Computed values

1. ordered Si0.0625Ge0.9375 (#156): GGA-PBEsol calculated band-gap energy 0.00 eV
2. AlAs4In5P2 (#25): LAK (remark: doubtful: it includes the strain energy of another functional's geometry) formation energy from the elements -0.46 eV per atom
3. hcp yttrium: PET-MAD-S 1.6 (machine-learned potential) average volume per atom 33.6 Å³ per atom; vs expt.: volume = 33.18 Å³/atom (diffraction)
4. Mg5O7Zn2 (#166), uniaxial [11-20] strain of +4.5%, laterally clamped: SevenNet-l3i5 (machine-learned potential) strain-induced change in total energy 16.21 meV/atom, uniaxial tensile stress (negative in compression) 11.48 GPa
5. Bi2MnSe2Te2 (#160): GGA-PBE maximum site-projected spin moment 4.224 μ_B
6. trigonal tellurium (#152), +0.75% biaxial strain parallel to (0001): PBE+D3(BJ) (remark: doubtful: the gap is so narrow that the bands may be crossed or inverted) calculated band-gap energy 0.04 eV; vs expt.: unstrained Te (P3121): band gap = 0.33 eV (298 K)
7. AlMo2Re2Zn (#8): PET-OMAD-S (machine-learned potential) average volume per atom 14.5 Å³ per atom
8. AgCu2Pt (#10), -1% biaxial strain parallel to (001): SevenNet-0 (machine-learned potential) strain-induced change in total energy 2.600 meV/atom, average in-plane stress (σxx + σyy)/2 (tensile > 0) -2.965 GPa
9. CrBiMoSb3 (Pm): GGA-PBE net magnetic moment μ 0.52 μB per atom
10. cubic aluminum antimonide: GGA-PBE Voigt–Reuss–Hill shear modulus 28.93 GPa, VRH Young's modulus 72.58 GPa, C11 76.68 GPa, C12 35.61 GPa, C44 36.39 GPa; vs expt.: shear modulus = 33 GPa (polycrystal, 298 K), Young's modulus = 83 GPa (polycrystal, 298 K), C11 = 89.4 GPa (300 K), C12 = 44.27 GPa (single crystal, 300 K), C44 = 40.76 GPa
11. TaNbCN (P3m1): SCAN average volume per atom 10.8 Å³ per atom
12. B2 nickel monoaluminide (#221): EAM (force field) Voigt–Reuss–Hill shear modulus 67.58 GPa, VRH Young's modulus 177.9 GPa, C11 198.4 GPa, C12 143.1 GPa, C44 121.1 GPa, Poisson's ratio (Hill) 0.316; vs expt.: shear modulus = 71.5 GPa (polycrystal, 295 K), Young's modulus = 190 GPa, C11 = 212 GPa (B2, single crystal, 298 K), C12 = 143.2 GPa (single crystal), C44 = 116.8 GPa (single crystal), Poisson's ratio = 0.318 (ultrasonic pulse-echo)
13. Al2BiO6Ti (#123): HSE maximum site-projected spin moment 0.896 μ_B
14. AlInPSb (#25), uniaxially strained by +1.5% along [100]: optB88-vdW average volume per atom 28.6 Å³ per atom
15. HfZrO4 (I41/a): MACE-MPA-0+D3(BJ) (machine-learned potential) structural energy difference relative to the C2/m form -24.33 meV/atom
16. stannite copper zinc germanium selenide, -1.5% biaxial strain parallel to (001): GGA-PBEsol cell length a 5.479 Å, c lattice constant 11.30 Å, density ρ 5.686 g/cm³, average nearest-neighbor distance 2.381 Å, min. Ge–1NN distance 2.414 Å, d_max from Ge to its first coordination shell 2.414 Å; vs expt.: unstrained Cu2ZnGeSe4 (I-42m): a = 5.606 Å (reported as stannite, Cu/Zn disorder likely, X-ray diffraction); unstrained Cu2ZnGeSe4 (stannite, I-42m): density = 5.52 g/cm³ (X-ray)